Computed values

Q: What does BEEF-vdW against the same mixture give for Ca2Zr3O8 [Pm] (compare: mixture)?
A: The energy in BEEF-vdW above the mixture of its competing phases is 36 meV per atom.

Task: estimate the DFT-r2SCAN result for Gd2PuO6 [Immm].
Answer: net magnetic moment 1.78 μB per atom

Task: estimate the DFT-r2SCAN result for CsLiAs2O6 [C2].
Answer: volume 18.1 Å³ per atom

Task: estimate the DFT-PBE result for BeMnF4 [I-4].
Answer: largest atomic moment 4.03 μB, magnetisation 0.00 T and lead of parallel spins over the best other order -0.4 meV per magnetic atom

Task: estimate the QSGW with the vertex result for LiMg2AlF8 [Cmm2].
Answer: band gap by QSGW with the vertex 14.28 eV and least direct gap by QSGW with the vertex 14.28 eV

Q: What does DFT-r2SCAN give for half-Heusler LiInSn [F-43m]?
A: The volume is 25.3 Å³ per atom.
When it is measured, the volume is 24.80 Å³/atom (diffraction).

Task: estimate the DFT-r2SCAN result for TlCuAuO4 [C2/c].
Answer: computed least direct gap 0.43 eV

Q: What does DFT-r2SCAN give for SrRu2O6 [P-31m]?
A: The formation energy is -1.67 eV per atom.